Simulation summary

r2SCAN+D4 run on La2Br4ICl [Amm2, No. 38], at a pressure of 4 GPa (remark: without LO-TO splitting) finished: ω_max(Γ) = 204 1/cm
Stillinger-Weber (force field) run on Cd2Zn3S2Te3 [R3m, No. 160], biaxial ε_∥ = +1.6%, (0001) plane (remark: without LO-TO splitting) finished: ω_max(Γ) = 411 1/cm
PBEsol run on CaPtCuGe2 [I-4m2, No. 119] (remark: without LO-TO splitting) finished: ω_max(Γ) = 245 1/cm
PBEsol run on Ge2N2O [I4/mmm, No. 139] (remark: without LO-TO splitting) finished: ω_max(Γ) = 931 1/cm
HSE06 run on CaZrIr2 [P4/mmm, No. 123] (remark: without LO-TO splitting) finished: ω_max(Γ) = 266 1/cm
HSE06 run on C15 TiCo2 [Fd-3m], +3% biaxial strain in the (110) plane, other dimensions held (remark: without LO-TO splitting) finished: ω_max(Γ) = 343 1/cm
PET-OMAD-S (machine-learned potential) run on gray antimony (Sb), [1-100], [0001] shear strain component = +2.25% (remark: without LO-TO splitting) finished: ω_max(Γ) = 134 1/cm [measured: unstrained Sb (rhombohedral beta-phase (grey arsenic type), R-3m): highest zone-centre phonon = 149.2 cm⁻¹ (Raman spectroscopy)]
r2SCAN+D3(BJ) run on As2Se3 [C2/m, No. 12] (remark: without LO-TO splitting) finished: ω_max(Γ) = 252 1/cm
PBEsol run on Au3CuCl4 [I-42m, No. 121], fixed Ag3CuCl4 cell (remark: without LO-TO splitting) finished: ω_max(Γ) = 238 1/cm
vdW-DF2 run on InGa3P2Sb2 [R3m, No. 160] (remark: without LO-TO splitting) finished: ω_max(Γ) = 306 1/cm
r2SCAN run on Ti2Os3P2 [R3m, No. 160] (remark: without LO-TO splitting) finished: ω_max(Γ) = 334 1/cm
HISS+SOC run on D022 TaAl3 [I4/mmm, No. 139], +2% (001) biaxial strain, out-of-plane dimension fixed (remark: without LO-TO splitting) finished: ω_max(Γ) = 344 1/cm
r2SCAN run on Pd5Ge [C2/m, No. 12] (remark: without LO-TO splitting) finished: ω_max(Γ) = 239 1/cm
PBEsol run on NaSr2LaSe4 [P2/m, No. 10] (remark: without LO-TO splitting) finished: ω_max(Γ) = 178 1/cm
r2SCAN run on CdHgZn2S4 [P3m1, No. 156] (remark: without LO-TO splitting) finished: ω_max(Γ) = 338 1/cm
PBEsol run on Ag2Te2Se [C2/m, No. 12] (remark: without LO-TO splitting) finished: ω_max(Γ) = 169 1/cm
Stillinger-Weber (force field) run on CdZn3Hg2S5Se [Cm, No. 8], biaxial ε_∥ = +3.6%, (001) plane (remark: without LO-TO splitting) finished: ω_max(Γ) = 443 1/cm
SevenNet-l3i5 (machine-learned potential) run on Ag2W3Mo3O16 [C2, No. 5] (remark: without LO-TO splitting) finished: ω_max(Γ) = 798 1/cm
r2SCAN run on Ga3AlBi3N [Pmm2] (remark: without LO-TO splitting) finished: ω_max(Γ) = 642 1/cm
PBEsol run on 15R-SiC, at a pressure of 20 GPa (remark: without LO-TO splitting) finished: ω_max(Γ) = 1003 1/cm [measured: SiC (15R, R3m) at ambient pressure: highest zone-centre phonon = 965 cm⁻¹ (Raman)]
PET-OMat-S (machine-learned potential) run on FeB2O4 [C2/c] (remark: not the ground state; without LO-TO splitting) finished: ω_max(Γ) = 1097 1/cm
HISS run on Sc2CoIn [P4/mmm, No. 123], -1.5% (100) biaxial strain, out-of-plane dimension fixed (remark: without LO-TO splitting) finished: ω_max(Γ) = 281 1/cm
MEAM (force field) run on Fe3Al [Fm-3m, No. 225] (remark: without LO-TO splitting) finished: ω_max(Γ) = 339 1/cm
PBEsol run on Ca2Pt2CoNiP4 [C222, No. 21] (remark: without LO-TO splitting) finished: ω_max(Γ) = 408 1/cm
GFN1-xTB (tight binding) run on cubic InN, biaxial ε_∥ = -4.5%, (110) plane (remark: without LO-TO splitting) finished: ω_max(Γ) = 450 1/cm [measured: InN (F-43m): highest zone-centre phonon = 457 cm⁻¹ (film, Raman scattering)]
PBEsol run on beta-Ge3N4, -3% (10-10) biaxial strain, out-of-plane dimension fixed (remark: without LO-TO splitting) finished: ω_max(Γ) = 963 1/cm [measured: unstrained Ge3N4 (Fd-3m): highest zone-centre phonon = 856 cm⁻¹ (powder, Raman spectroscopy)]
N12 run on AgCuIn2Te4 [I-42m, No. 121], biaxial ε_∥ = +2%, (001) plane (remark: without LO-TO splitting) finished: ω_max(Γ) = 164 1/cm
r2SCAN run on Pb2SnSTe2 [P3m1, No. 156] (remark: without LO-TO splitting) finished: ω_max(Γ) = 178 1/cm
r2SCAN run on wurtzite BP (remark: without LO-TO splitting) finished: ω_max(Γ) = 817 1/cm [measured: BP (zinc blende, F-43m): highest zone-centre phonon = 794 cm⁻¹ (300 K, Raman scattering)]
SG4 run on CaCdOS [P63mc], on the lattice of CaCdOSe (remark: without LO-TO splitting) finished: ω_max(Γ) = 502 1/cm
HSE06 run on Si4GeSn3 [P2, No. 3] (remark: without LO-TO splitting) finished: ω_max(Γ) = 431 1/cm
PBEsol run on Hf3Pb [Pm-3m, No. 221] (remark: without LO-TO splitting) finished: ω_max(Γ) = 141 1/cm